First-principles data

C6H2B2Cl2O4 (P-1), pressure: 4 GPa | TASK | computed smallest direct gap: 4.039 eV
C12H8O4S4 (C222_1), biaxial ε∥ = +1.2%, (001) plane | HSE06+D3(BJ) | computed smallest direct gap: 2.624 eV
LaAlP2O6 (R-3m) | LC-ωPBE | computed smallest direct gap: 9.753 eV
C4H10NO5Re (Pca2_1), pressure: 2 GPa | HSEsol+SOC | computed smallest direct gap: 5.166 eV
ordered Hf0.8Ti0.2S0.2Se1.8 (P3m1) | HSE06+D3(BJ) | computed smallest direct gap: 0.614 eV | hole mass (harmonic mean over directions): 0.375 m_e
C (C2/m), +0.5% strain applied along the [100] axis | HSE06 | computed smallest direct gap: 6.011 eV | hole mass (harmonic mean over directions): 0.493 m_e; vs expt.: unstrained C (Fd-3m): smallest direct gap = 7.3 eV (ultraviolet reflectance with Kramers-Kronig analysis); unstrained C (diamond, Fd-3m): hole mass = 0.75 m_e (298 K)
RbMoO3Cl (P2_1/m) | HSE12 | computed smallest direct gap: 1.649 eV
SnClF3 (Cmcm), pressure: 4 GPa | HSE06+D3 | computed smallest direct gap: 3.902 eV
In5GaP4Sb2 (Cm) | HSE06 | computed smallest direct gap: 0.468 eV
8H-ZnS (P6_3mc), biaxial ε∥ = -1.2%, (11-20) plane | HSE06 | computed smallest direct gap: 3.355 eV | energy relative to the unstrained cell: 2.683 meV/atom | mean in-plane stress, positive in tension: -1.636 GPa; vs expt.: unstrained ZnS (8H, P63mc): band gap = 3.83 eV
CsHBr2 (I4/mcm), same cell size and shape as TlHBr2 | WC | computed smallest direct gap: 5.287 eV
C5As4 (R3c) | DD-RSH-CAM | computed smallest direct gap: 3.121 eV
Pb2HgSSe2 (Cmc2_1) | PBEsol | computed smallest direct gap: 0.979 eV
BaMgAg2V2O8 (P-3), +1.6% strain along [0001], no Poisson relaxation | PBE0 | computed smallest direct gap: 5.393 eV
Cs2PbF2Br2Cl2 (Fmmm) | BLYP | computed smallest direct gap: 1.465 eV
Sc2PAlO6 (R3) | AM05 | computed smallest direct gap: 2.713 eV